{"compound": "Cr3Nb3C4", "space_group": "P-3m1", "system": "external pressure of 5 GPa", "method": "PBEsol", "mean density of states in a window of roughly ±0.2 eV centred on EF [states/eV per atom]": 0.937}
{"compound": "HfZr3C3N", "space_group": "R3m", "system": "+1.6% (0001) biaxial strain", "method": "AM05", "mean density of states in a window of roughly ±0.2 eV centred on EF [states/eV per atom]": 0.158}
{"compound": "Mo4IrPt3", "space_group": "Pmm2", "system": "-0.75% (001) biaxial strain", "method": "PW91", "mean density of states in a window of roughly ±0.2 eV centred on EF [states/eV per atom]": 0.576}
{"compound": "FeO", "space_group": "Fm-3m", "method": "PBE", "mean density of states in a window of roughly ±0.2 eV centred on EF [states/eV per atom]": 0.633, "⟨vF⟩ [10⁵ m/s]": 3.205, "electron spin polarization in an energy window around EF [%]": -96.06, "maximum local spin moment [μB]": 3.577, "experiment": "ordered moment 4.03 μB (for Fe, for the composition Fe₀.₉₉O, at 8 K, by neutron diffraction, on a powder)"}
{"compound": "TiTaSi", "space_group": "Ima2", "method": "r²SCAN", "mean density of states in a window of roughly ±0.2 eV centred on EF [states/eV per atom]": 0.564}
{"compound": "Ni4GeSi3", "space_group": "Pm", "system": "+1.12% shear strain between [001] and [100]", "method": "PBE", "mean density of states in a window of roughly ±0.2 eV centred on EF [states/eV per atom]": 0.298, "strain energy per atom [meV atom⁻¹]": 0.620, "shear stress [GPa]": 1.393}
{"compound": "Pb4C3Ge", "space_group": "P-4m2", "system": "+2% (001) biaxial strain, out-of-plane dimension fixed", "method": "r2SCAN+D3(BJ)", "mean density of states in a window of roughly ±0.2 eV centred on EF [states/eV per atom]": 0.187}
{"compound": "HfCrN2", "space_group": "P3m1", "method": "PBE", "mean density of states in a window of roughly ±0.2 eV centred on EF [states/eV per atom]": 0.534, "⟨vF⟩ [10⁵ m/s]": 3.728, "electron spin polarization in an energy window around EF [%]": -13.49, "maximum local spin moment [μB]": 1.957}